Crystal  Space group  Case  Functional  Remark  Volume [Å³ per atom]  expt.
In₅GaAl₂As₆Sb₂  Pm  -  PET-MAD-S 1.6 (machine-learned potential)  -  27.7  -
SrAg₂Si₂  I4/mmm  biaxially strained by -1% in the (001) plane  PET-OMAD-S (machine-learned potential)  -  19.3  unstrained SrAg2Si2 (I4/mmm): volume 20.11 Å³/atom (diffraction)
W₃SeO₁₂  Pmm2  -  PBE  -  13.9  -
dysprosium oxytelluride (Dy₂O₂Te)  I4/mmm  -  PBE  doubtful: the run may have ended in a false, metastable or unconverged electronic or spin state  19.8  volume 19.09 Å³/atom (diffraction)
IrPtAl2  P4/mmm  -  PBE  -  14.3  -
RbTl₇Mn₂O₆  C2/m  -  PBE+U  -  22.3  -
EuPt₂Bi₂  P4/nmm  -  PBE+U  -  26.3  -
HfZr₂Nb₂N₅  I4mm  under 20 GPa pressure  PBEsol  -  10.5  -
TeMoO₆  P4/mmm  -  PBE  -  13.7  -
In₂AlGaAs₄  P3m1  -  MACE-MPA-0 (machine-learned potential)  -  26.6  -
W₂Mo₂S₃Se₅  P3m1  under 4 GPa pressure  PET-OMAD-S+D3(BJ) (machine-learned potential)  -  17.0  -
CaSrTi₂O₆  P4mm  biaxially strained by +3% in the (001) plane  rigid-ion Morse (force field)  doubtful  12.1  -
Sn3SiGe4  R3  -  GFN1-xTB (tight binding)  -  23.8  -
cubic NaWO₃  -  -  PBEsol  -  11.6  volume 11.41 Å³/atom (diffraction)
In₃AlP₂As₂  Fmm2  ordering with Amm2 symmetry, 50% of pairs unlike  r2SCAN  -  25.5  -
YSc₅In₂N₈  R3m  -  SevenNet-l3i5+D3(BJ) (machine-learned potential)  -  12.0  -
As₂I₂F₁₁  C2  -  rev-vdW-DF2  -  16.8  -
WMoN₂  P6₃/mmc  biaxially strained by +1.5% in the (0001) plane  r2SCAN  -  10.2  -
Zr₅SiN₈  R3̄m  -  PET-OMAD-S (machine-learned potential)  -  12.5  -
V₂W₂CN₃  Pmm2  biaxially strained by -1% in the (001) plane  PBEsol  -  9.2  -
copper dialuminide (CuAl₂)  Amm2  under 1.5 GPa pressure  CHGNet 0.3.0 (machine-learned potential)  -  16.2  CuAl2 (I4/mcm) at ambient pressure: volume 14.96 Å³/atom (diffraction)
BaSrZr₂O₆  P4/mmm  -  PBEsol  -  14.4  -
YCl3  P63/m  at 3 GPa  MACE-MPA-0 (machine-learned potential)  -  23.0  YCl3 (C2/m) at ambient pressure: volume 31.05 Å³/atom (diffraction)
HZO (HfZrO₄)  P2₁/c  -  LDA  -  12.3  -
SrMn2As2  P-3m1  spins alternating (11-20) planes  LDA  -  18.9  -
W₃Mo₅N₈  Cm  biaxially strained by +2% in the (001) plane  PET-OMat-S (machine-learned potential)  -  10.4  -
MgZnO₂  P3m1  -  WC  -  11.9  -
PbCdS₂  R3m  -  PET-OMat-S (machine-learned potential)  -  30.8  -
Nb₃IrCo₄B₂  P4/mbm  -  PBE  -  12.2  -
TaWRu3Co3  P4mm  -0.75% biaxial strain in the (001) plane  revTPSS  -  12.7  -
Mg₆CdZnO₈  C2/m  under uniaxial strain of +1.5% in the [100] direction  vdW-DF  -  10.7  -
Al₃GaP₄  I422  under 3 GPa pressure  revPBE  -  16.1  -